First-principles data

- Al3As2Sb (I-4m2), -0.75% uniaxial strain along [001]: AM05 cell volume per atom 25.0 Å³ per atom
- rock-salt germanium monosulfide: PBEsol+SOC (remark: doubtful: the gap is so narrow that the bands may be crossed or inverted) calculated direct band gap 0.084 eV [experimental value: GeS (Pnma): smallest direct gap 1.6 eV (single crystal, room-temperature absorption)]
- ZnCuO2 (P-4m2): LDA cell volume per atom 11.0 Å³ per atom
- Si2GeSn (P3m1), +1% biaxial strain in the (0001) plane: SevenNet-0 (machine-learned potential) strain energy 1.616 meV per atom, average in-plane stress (σxx + σyy)/2 (tensile > 0) 1.037 GPa
- NiRu5Ge3Si3 (Imm2): PET-OMAD-S (machine-learned potential) cell volume per atom 12.7 Å³ per atom
- SiZrO4 (I-4m2), -3.6% biaxial strain in the (001) plane: PBE unit-cell edge length a 3.618 Å, unit-cell edge length c 10.31 Å, mass density 4.509 g/cm³, mean nearest-neighbour distance 1.832 Å, shortest O–neighbor distance in the first coordination shell 1.779 Å, first-shell O bond distance (max.) 1.838 Å [experimental value: unstrained SiZrO4 (metamict zircon): density 4.531 g/cm³ (298 K, metamict, bulk density)]
- diopside (calcium magnesium metasilicate): r²SCAN mass density 3.272 g/cm³, mean nearest-neighbour distance 1.729 Å, unit-cell edge length a 9.759 Å, cell parameter along the b axis 8.907 Å, unit-cell edge length c 5.260 Å, cell angle beta (conventional cell) 106.0 deg [experimental value: density 3.3 g/cm³ (diopside, monoclinic), a = 9.747, b = 8.932, c = 5.249 Å (powder XRD, on the paper's own axes)]
- GaSc4N5 (R-3m): PBE calculated direct band gap 1.302 eV
- cubic strontium titanate (Pm-3m), -3.6% biaxial strain in the (110) plane: PBEsol average ε∞ 6.342 [experimental value: unstrained SrTiO3 (perovskite, Pm-3m): electronic permittivity 5.2]
- Ni3PtCo2Fe6 (Pm): EAM (force field) K0 150 GPa
- NbLiNaSe2 (P3m1): PBEsol (remark: doubtful: it includes the strain energy of another functional's geometry) E_f -0.71 eV per atom
- VSi5C6 (P-4m2), at 5 GPa: PET-OMat-S (machine-learned potential) cell volume per atom 10.5 Å³ per atom
- AlNiRu2 (Fm-3m), at 8 GPa: PBEsol unit-cell edge length a 5.803 Å, mass density 9.784 g/cm³, mean nearest-neighbour distance 2.513 Å, shortest Ni–neighbor distance in the first coordination shell 2.513 Å, first-shell Ni bond distance (max.) 2.513 Å, ΔV/V0 -2.979 %
- Cu3Ba2ScO7 (Pmmm), at 8 GPa: MACE-MPA-0 (machine-learned potential) cell volume per atom 12.4 Å³ per atom
- fluorite-type CoSi2 (Fm-3m): PBE unit-cell edge length a 5.372 Å, mass density 4.932 g/cm³, mean nearest-neighbour distance 2.326 Å [experimental value: a = 5.365 Å (cubic), density 4.9 g/cm³ (300 K)]
- RuCoNiAl (F-43m): PBEsol frequency of the lowest Γ-point optical mode (negative values denote imaginary frequencies) 208.1 cm^-1
- cubic barium stannate, -1% uniaxial strain along [001]: rigid-ion Morse (force field) cell volume per atom 14.0 Å³ per atom [experimental value: unstrained BaSnO3 (Pm-3m): volume 13.87 Å³/atom (diffraction)]
- In2AsSb (P3m1): SevenNet-l3i5 (machine-learned potential) cell volume per atom 33.0 Å³ per atom
- MoTiAu2O6 (P4/mmm), on the lattice of Ag2TiMoO6: PBE (remark: doubtful) density of states within about 0.2 eV of the Fermi energy 0.221 states/eV per atom
- Li2RhScO4 (P-3m1), on the lattice of Li2RhAlO4: PBEsol mean nearest-neighbour distance 1.786 Å, Sc-site bond length averaged over the 6 nearest neighbours 2.045 Å
- W2Ta2CN3 (Imm2), +1.2% uniaxial strain along [100]: SevenNet-0 (machine-learned potential) cell volume per atom 10.9 Å³ per atom
- Ti2AlSn (P63/mmc): PET-OMat-S (machine-learned potential) E_f -0.17 eV per atom
- Ge3Si3N8 (P-6), -1.2% biaxial strain in the (0001) plane: PET-OMAD-S (machine-learned potential) strain energy 4.674 meV per atom, average in-plane stress (σxx + σyy)/2 (tensile > 0) -5.476 GPa
- AlGaN2 (Cm), Cm order with 56% unlike pairs: SevenNet-l3i5 (machine-learned potential) energy measured from that of the Cm ordering with an unlike-pair fraction of 50% -0.163 meV per atom
- Al6AsSb5 (P3m1): LDA E_f -0.17 eV per atom
- TiSn3S8 (R-3m): PBEsol+SOC harmonic mean of the directional hole effective masses 1.275 mₑ
- Al3NP2 (P3m1): PET-MAD-S 1.6 (machine-learned potential) frequency of the lowest Γ-point optical mode (negative values denote imaginary frequencies) 103.0 cm^-1
- SnPb3SeTe3 (P4/mmm), +1% uniaxial strain along [110]: PET-OMAD-S (machine-learned potential) strain energy 1.074 meV per atom, applied uniaxial stress (σ > 0 for tension) 1.068 GPa
- CuAgCo2 (R3m), -1% biaxial strain in the (0001) plane: PBEsol cell volume per atom 12.2 Å³ per atom
- AlGaInAs3 (P3m1): LDA single-crystal elastic constant C33 137.6 GPa, single-crystal elastic constant C44 33.01 GPa, Poisson's ratio νH in the Hill approximation 0.267, empirically predicted hardness HV 5.664 GPa, longitudinal sound speed in the polycrystalline material 4.843 km s⁻¹, transverse elastic wave velocity in the polycrystal 2.730 km s⁻¹
- TiZrBa2O6 (Fm-3m), +2% uniaxial strain along [001]: PET-OMAD-S (machine-learned potential) cell volume per atom 13.7 Å³ per atom
- GaAlNSb (P3m1), on the lattice of InAlNSb: vdW-DF calculated Eg 0.00 eV